Simulation summary

formula  symmetry  case  method  volume [Å³/atom]  measured
face-centered cubic aluminum  -  under 20 GPa  MACE-MPA-0 (machine-learned potential)  14.1  Al (Fm-3m) at ambient pressure: volume 16.41 Å³/atom (diffraction)
cubic boron arsenide  F-43m  -  GFN1-xTB (tight binding)  13.1  volume 13.63 Å³/atom (diffraction)
rock-salt strontium sulfide  -  -  PET-OMat-S (machine-learned potential)  27.9  volume 27.26 Å³/atom (diffraction)
C3HfTiW  P3m1  -  PET-OMAD-S (machine-learned potential)  10.7  -
NbW3  Pm-3m  -  r²SCAN  16.8  -
AuIn2  Fm-3m  -3% biaxial strain in the (001) plane  PBEsol+D3(BJ)  21.8  unstrained AuIn2 (Fm-3m): volume 22.91 Å³/atom (diffraction)
AgLi  R-3m  -  PBE+D4  15.3  AgLi (Pm-3m): volume 15.90 Å³/atom (diffraction)
γ-titanium aluminide  P4/mmm  -1.6% [110] uniaxial strain  GGA-PBEsol  15.7  -
LaNiBN  P4/nmm  -  r²SCAN  13.0  volume 13.29 Å³/atom (diffraction)
6H-SiC  P63mc  -1.5% uniaxial strain along [0001]  GFN1-xTB (tight binding)  11.2  unstrained SiC (6-layer polytype, P63mc): volume 10.36 Å³/atom (diffraction)
B2 CoGa  -  -  r²SCAN  11.5  volume 11.98 Å³/atom (diffraction)
GeHf2  I4/mcm  -  BLYP  20.2  -